Calculated properties

YZr2Ni3Al3 (Imm2) | PBE | cell length a 7.130 Å | b 12.09 Å | lattice parameter c 6.992 Å | theoretical density 5.823 g/cm3 | average nearest-neighbour interatomic distance 2.601 Å | minimum first-shell distance around Ni 2.449 Å
W3MoS5Se3 (Pm), at 6 GPa | rev-vdW-DF2 | cell length a 5.479 Å | b 3.168 Å | lattice parameter c 12.02 Å | theoretical density 8.320 g/cm3 | average nearest-neighbour interatomic distance 2.427 Å | minimum first-shell distance around W 2.391 Å
NiAgAl6 (P-6m2) | PBE | cell length a 4.347 Å | lattice parameter c 8.108 Å | theoretical density 4.110 g/cm3 | average nearest-neighbour interatomic distance 2.544 Å
TiVO4 (I-4m2), biaxial ε∥ = +0.75%, (110) plane | PBEsol | cell length a 3.744 Å | lattice parameter c 9.443 Å | theoretical density 4.086 g/cm3 | average nearest-neighbour interatomic distance 1.912 Å | minimum first-shell distance around V 1.904 Å | first-shell V bond distance (max.) 1.932 Å
SrAgSeF (P4/nmm) | PBE | cell length a 4.205 Å | lattice parameter c 9.373 Å | theoretical density 5.880 g/cm3 | average nearest-neighbour interatomic distance 2.659 Å; vs measured: a = 4.165 Å
cobalt metal (Fm-3m) | PBE | cell length a 3.519 Å | theoretical density 8.983 g/cm3 | average nearest-neighbour interatomic distance 2.488 Å; vs measured: a = 3.54 Å (fcc, 298 K), density 8.8 g/cm³ (fcc, 298 K)
Au3Cd2 (C2/m), uniaxial strain ε = +0.5% along [010] | PBEsol | cell length a 9.114 Å | b 4.169 Å | lattice parameter c 6.466 Å | theoretical density 15.11 g/cm3 | average nearest-neighbour interatomic distance 2.876 Å | minimum first-shell distance around Cd 2.874 Å
ordered Hf0.5Ti0.5Se2, isolated sheet, uniaxially strained by +4% along a shortest lattice vector | PBE | cell length a 3.809 Å | b 6.292 Å | average nearest-neighbour interatomic distance 2.607 Å | out-of-plane distance between the outermost atoms 3.115 Å | minimum first-shell distance around Hf 2.656 Å | first-shell Hf bond distance (max.) 2.690 Å
HfSnC2 (Cm) | PBE | cell length a 6.287 Å | b 10.94 Å | lattice parameter c 5.661 Å | theoretical density 8.218 g/cm3 | average nearest-neighbour interatomic distance 2.185 Å | ∠(a, c) of the conventional cell 90.07 deg
wolframite-type nickel(II) tungstate, biaxial ε∥ = +0.75%, (001) plane | r²SCAN | cell length a 4.621 Å | b 5.706 Å | lattice parameter c 4.892 Å | theoretical density 7.893 g/cm3 | average nearest-neighbour interatomic distance 1.883 Å | minimum first-shell distance around Ni 2.034 Å; vs measured: NiWO4 (P2/c): a = 4.599, b = 5.664, c = 4.91 Å (powder X-ray diffraction, on the paper's own axes)
Bi2O3 (P-3m1), at 1.5 GPa | PBE | cell length a 3.875 Å | lattice parameter c 5.998 Å | theoretical density 9.920 g/cm3 | average nearest-neighbour interatomic distance 2.398 Å | minimum first-shell distance around Bi 2.329 Å | first-shell Bi bond distance (max.) 2.359 Å; vs measured: Bi2O3 (α (bismite), P21/c) at ambient pressure: density 9.371 g/cm³ (298 K, X-ray density)
zirconium(IV) bromide (P2/c), biaxial ε∥ = +3%, (001) plane | r²SCAN+D3(BJ) | cell length a 6.902 Å | b 8.037 Å | lattice parameter c 6.536 Å | theoretical density 4.009 g/cm3 | average nearest-neighbour interatomic distance 2.551 Å | minimum first-shell distance around Br 2.481 Å; vs measured: unstrained ZrBr4 (phase not stated): density 3.98 g/cm³ (cubic)
Sc2Zn2CP2 (P-6m2), -2.4% biaxial strain in the (0001) plane | PBE | cell length a 3.718 Å | lattice parameter c 9.634 Å | theoretical density 4.242 g/cm3 | average nearest-neighbour interatomic distance 2.244 Å | minimum first-shell distance around Sc 2.147 Å | first-shell Sc bond distance (max.) 2.823 Å
AlB5N6 (P-62m) | r²SCAN+D3(BJ) | cell length a 4.513 Å | lattice parameter c 6.441 Å | theoretical density 2.413 g/cm3 | average nearest-neighbour interatomic distance 1.483 Å
Rb2SnF6 (P-3) | PBE | cell length a 6.186 Å | lattice parameter c 4.952 Å | theoretical density 4.085 g/cm3 | average nearest-neighbour interatomic distance 2.232 Å | minimum first-shell distance around Rb 3.011 Å | first-shell Rb bond distance (max.) 3.225 Å
In3AuSn (Cm), biaxial ε∥ = -1.2%, (001) plane | PBEsol | cell length a 21.85 Å | b 3.455 Å | lattice parameter c 3.162 Å | theoretical density 9.214 g/cm3 | average nearest-neighbour interatomic distance 2.986 Å | minimum first-shell distance around Sn 3.104 Å
ordered BiSbS1.5Te1.5 (Cm) | PBE+D3(BJ) | cell length a 20.00 Å | b 4.156 Å | lattice parameter c 7.086 Å | theoretical density 6.537 g/cm3 | average nearest-neighbour interatomic distance 2.777 Å | ∠(a, c) of the conventional cell 100.3 deg
YCu4Al8 (I4/mmm), biaxial ε∥ = -1.5%, (001) plane | PBEsol | cell length a 8.600 Å | lattice parameter c 5.138 Å | theoretical density 4.886 g/cm3 | average nearest-neighbour interatomic distance 2.591 Å | minimum first-shell distance around Y 2.980 Å | first-shell Y bond distance (max.) 3.301 Å; vs measured: unstrained YCu4Al8 (CeMn4Al8 type, I4/mmm): a = 8.72, c = 5.16 Å
ordered Sr0.5Ca0.5HfO3 (P4/mmm) | PBE | cell length a 5.827 Å | lattice parameter c 4.120 Å | theoretical density 6.895 g/cm3 | average nearest-neighbour interatomic distance 2.230 Å | minimum first-shell distance around Hf 2.060 Å | first-shell Hf bond distance (max.) 2.060 Å
TbMn2GaAl2 (Cmcm) | PBE | cell length a 9.507 Å | b 7.971 Å | lattice parameter c 5.489 Å
SbTaAs2Br2 (P3m1), 4 GPa | PBE+D3(BJ) | cell length a 3.478 Å | lattice parameter c 12.70 Å | theoretical density 7.646 g/cm3 | average nearest-neighbour interatomic distance 2.697 Å | mean first-shell distance at the Br site 3.184 Å
BiSbGa2Te6 (Pm), uniaxial strain ε = -1.5% along [010] | PBE+D3(BJ) | cell length a 7.287 Å | b 4.053 Å | lattice parameter c 10.08 Å | theoretical density 7.089 g/cm3 | average nearest-neighbour interatomic distance 2.878 Å | minimum first-shell distance around Te 2.774 Å
MnFeCo2Ni4 (Pmm2), biaxial ε∥ = +1%, (010) plane | PBE | cell length a 3.588 Å | b 3.521 Å | lattice parameter c 7.174 Å | theoretical density 8.491 g/cm3 | average nearest-neighbour interatomic distance 2.493 Å | minimum first-shell distance around Fe 2.464 Å
PtPdGe2 (Pmn21), 2.5 GPa | PBE | cell length a 3.663 Å | b 5.784 Å | lattice parameter c 6.197 Å | theoretical density 11.30 g/cm3 | average nearest-neighbour interatomic distance 2.505 Å | minimum first-shell distance around Pd 2.499 Å
PdNiGeSi (Pmn21) | PBE | cell length a 3.341 Å | b 5.727 Å | lattice parameter c 6.047 Å | theoretical density 7.632 g/cm3 | average nearest-neighbour interatomic distance 2.408 Å | minimum first-shell distance around Pd 2.459 Å
Hf4CP4 (I4/mmm), biaxial ε∥ = -1.2%, (001) plane | PBEsol | cell length a 4.500 Å | lattice parameter c 20.54 Å | theoretical density 6.788 g/cm3 | average nearest-neighbour interatomic distance 2.416 Å | minimum first-shell distance around Hf 2.250 Å | first-shell Hf bond distance (max.) 2.519 Å
ordered Ge0.2Si0.8C (R3m) | rev-vdW-DF2 | cell length a 2.714 Å | lattice parameter c 50.95 Å | theoretical density 3.755 g/cm3 | average nearest-neighbour interatomic distance 1.893 Å | minimum first-shell distance around Ge 2.602 Å | first-shell Ge bond distance (max.) 2.714 Å
Mn3Sn (P63/mmc) | PBEsol | cell length a 5.366 Å | lattice parameter c 4.248 Å | theoretical density 8.889 g/cm3 | average nearest-neighbour interatomic distance 2.494 Å | minimum first-shell distance around Sn 2.687 Å | first-shell Sn bond distance (max.) 2.718 Å
TlScS2 (P63/mmc), biaxial ε∥ = +2%, (0001) plane | PBEsol | cell length a 3.803 Å | lattice parameter c 14.55 Å | theoretical density 5.713 g/cm3 | average nearest-neighbour interatomic distance 2.734 Å | minimum first-shell distance around Sc 2.596 Å | first-shell Sc bond distance (max.) 2.596 Å; vs measured: unstrained TlScS2 (P63/mmc): a = 3.761, c = 14.942 Å (powder)
AuCuAs (P4/nmm) | PBEsol | cell length a 4.081 Å | lattice parameter c 5.954 Å | theoretical density 11.23 g/cm3 | average nearest-neighbour interatomic distance 2.466 Å
Sn3ZnO4 (Pmm2), -1.5% biaxial strain in the (001) plane | PBE+D3(BJ) | cell length a 3.760 Å | b 7.656 Å | lattice parameter c 4.710 Å | theoretical density 5.946 g/cm3 | average nearest-neighbour interatomic distance 2.114 Å | minimum first-shell distance around O 1.985 Å
ordered Hf0.75Zr0.25S1.5Se0.5 (Cm), biaxial ε∥ = +1.2%, (100) plane | PBE+D3(BJ) | cell length a 24.13 Å | b 3.683 Å | lattice parameter c 6.361 Å | theoretical density 5.947 g/cm3 | average nearest-neighbour interatomic distance 2.568 Å | minimum first-shell distance around Hf 2.543 Å